Computed values

crystal	symmetry	case	experiment	functional	remark	result
L12 TaCo3	-	Y atom occupying a Ta lattice site (YTa), sublattice concentration 1/8	-	v2-sregTM	-	DOS within ~0.4 eV of EF 0.941 states/eV per atom
strontium molybdenum selenide SrMo6Se8	R-3	Cr atom occupying a Mo lattice site (CrMo), sublattice concentration 1/12	-	GGA-PBEsol	-	substitution energy 0.34 eV
rutile WO2	P42/mnm	-	-	r2SCAN+SOC	-	DOS within ~0.4 eV of EF 0.266 states/eV per atom
fluorite-type PtSn2	-	Ge atom occupying a Pt lattice site (GePt), sublattice concentration 1/8	-	GGA-PBEsol	doubtful	substitution energy 2.43 eV
K3H2GeNO3	P-1	Si atom occupying a Ge lattice site (SiGe), sublattice concentration 1/4	-	r²SCAN	-	substitution energy -3.40 eV
Zr2C	R-3m	-	-	r²SCAN	-	DOS within ~0.2 eV of EF 0.556 states/eV per atom; Fermi-surface average of vF 3.925 10⁵ m/s
strontium gold aluminum antimonide Sr2Au3Al4Sb	P-4m2	Zn atom occupying an Au lattice site (ZnAu) (4-fold site), sublattice concentration 1/12	-	GGA-PBEsol	-	DOS within ~0.4 eV of EF 0.418 states/eV per atom
Pb2SeTe	R3m	(11-20)-oriented surface, 4.3 Å thick	bulk PbSe0.5Te0.5 (alloy, Fm-3m): band gap 0.3 eV (300 K, optical gap)	HSE	-	computed energy band gap 1.69 eV
AgCuTeO	P4/nmm	(100) surface, 11.3 Å film	-	GGA-PBEsol	-	computed energy band gap 0.00 eV
thallium indium scandium oxide TlIn3Sc4O8	Pm	-	-	SevenNet-l3i5+D3(BJ) (machine-learned potential)	-	heat of formation -2.33 eV/atom
niobium(III) oxide	R-3	(10-11)-oriented surface, 12.5 Å thick	-	r2SCAN+D3(BJ)-ATM	-	ionisation energy 4.56 eV
zinc molybdate	P2/c	(110)-oriented surface, 3.6 Å thick	bulk ZnMoO4 (wolframite, P2/c): band gap 3.22 eV	HSE	-	computed Eg^dir 4.908 eV
strontium niobium titanium oxide Sr3NbTi2O9	Cmmm	neutral missing O atom (VO) (site 2 of 4), calculated in a cell of 30 atoms	-	BLYP	-	DOS within ~0.4 eV of EF 0.299 states/eV per atom
Hf2CSb	P63/mmc	-	-	PET-OMat-S (machine-learned potential)	-	polycrystalline shear modulus in the Voigt-Reuss-Hill approximation 72.22 GPa; E_VRH 185.8 GPa; elastic stiffness constant C11 222.1 GPa; elastic stiffness constant C12 109.6 GPa; elastic stiffness constant C13 103.0 GPa; elastic stiffness constant C33 231.8 GPa
B5P2AsSb2	C2	(100)-oriented surface, 11.5 Å thick	-	SG4	-	surface energy σ 1.86 J/m2
intermetallic Sc8Hf2Zr	P-1	-	-	HSE	-	computed energy band gap 0.00 eV
intermetallic MoPt3Ni3	P63/m	-	-	SevenNet-l3i5 (machine-learned potential)	-	volume 13.7 Å^3/atom
NaPoSe2	I41/amd	(110)-oriented surface, 8.4 Å thick	-	GGA-PBEsol	-	electron affinity (EA) 3.96 eV
RhSn4	I41/acd	(110) surface, 6.6 Å film	-	GGA-PBEsol	-	work function φ 4.36 eV
rubidium thallium iodide RbTlI2	R-3m	(10-10)-oriented surface, 8.7 Å thick	-	GGA-PBEsol	-	ionisation energy 5.10 eV
intermetallic CaMgZn2Al	I-4m2	neutral missing Al atom (VAl), calculated in a cell of 25 atoms	-	vdW-DF2	-	DOS within ~0.4 eV of EF 0.511 states/eV per atom
intermetallic Ir8Rh2Co	C2/m	(100)-oriented surface, 13.2 Å thick	-	GGA-PBEsol	-	DOS within ~0.2 eV of EF 1.255 states/eV per atom; spin polarization around the Fermi energy -2.36 %; maximum local spin moment 1.150 μB
molybdenum chromium ruthenium nitride Mo2CrRuN4	P3m1	(11-20)-oriented surface, 5.6 Å thick	-	HSE	-	DOS within ~0.2 eV of EF 0.296 states/eV per atom
intermetallic Au9Sn	C2/m	(100)-oriented surface, 4.7 Å thick	-	GGA-PBEsol	-	nearest-neighbor distance averaged over all atoms 2.755 angstrom; height difference between the highest and lowest nuclei in the film 2.932 angstrom; shortest interatomic distance d_min 2.725 angstrom
CaHf4Zn5	P4/mmm	-	-	GGA-PBEsol	-	computed energy band gap 0.00 eV
RbInBiH	R3m	Te substituting for Bi, 1 in 8	-	GGA-PBEsol	doubtful: the moment doesn't fit the electron count, so bands are partly filled on this k-mesh	cell spin magnetic moment 0.554 μB; maximum local spin moment 0.046 μB
intermetallic Y5ScCu4	P4/mmm	(110)-oriented surface, 4.8 Å thick	-	HSE	doubtful: it includes the strain energy of another functional's geometry	surface energy σ 1.01 J/m2
Ba2SO5	C2	-	-	GGA-PBEsol	doubtful: the cell and its end members may not have kept one structure	mixing energy relative to BaO3 and BaS3 in the Aea2 structure -302.4 meV per atom
nickel chloride	P63mc	2D slab, number of layers: 2	-	rVV10	-	energy of cleavage 0.31 J/m2
intermetallic MoPt5	P-62m	(10-10)-oriented surface, 16.6 Å thick	-	r2SCAN+SOC	-	DOS within ~0.2 eV of EF 1.029 states/eV per atom
delta-Pd2Al3	P-3m1	vanadium atom occupying an Al lattice site (6-fold site), sublattice concentration 1/18	-	r²SCAN	-	length of lattice vector a 4.227 angstrom; lattice parameter c 5.169 angstrom; mean distance between the dopant and its 6 nearest neighbours 2.604 angstrom; change in average atomic volume 0.688 %
intermetallic Ta3W	P4/mmm	Hf atom occupying a W lattice site (HfW), sublattice concentration 1/8	-	r2SCAN+SOC	-	substitution energy 0.52 eV